Calculated properties

| Compound | Space group | Theory | Remark | Result | experiment |
|---|---|---|---|---|---|
| orthorhombic HfGeTi2O8 | Pmm2, orthorhombic | r2SCAN+rVV10 | - | lattice constant a 3.096 Å; lattice constant b 3.683 Å; lattice constant c 11.43 Å; density 6.049 g/cm³; mean distance to the nearest neighbour 1.887 Å | - |
| O3-VNaS2 | R-3m, rhombohedral | PET-OMat-S (machine-learned potential) | not the ground state | volume 18.3 Å³ per atom | VNaS2 (R3m): volume = 16.98 Å³/atom (diffraction) |